According to r²SCAN, Gd₄C₂H₂Se (No. 194) has a calculated minimum direct band gap of 0.45 eV. At the r²SCAN level, double perovskite OsCa₃O₆ shows a highest magnetic moment on any atom of 0.89 μB, a saturation magnetic polarisation Js of 0.00 T and a ferromagnetic stabilization energy relative to the lowest competing magnetic order of -1 meV per magnetic atom. According to r²SCAN, LiCo3B2 (P6/mmm) has a highest magnetic moment on any atom of 1.14 μB and an absolute spin polarisation at the Fermi level of 69 %. Experiment gives BiKP2S6 (P21) a volume of 24.25 Å³/atom (293 K, diffraction). According to r²SCAN, BiKP₂S₆ (No. 4) has a volume of 25.1 A^3/atom.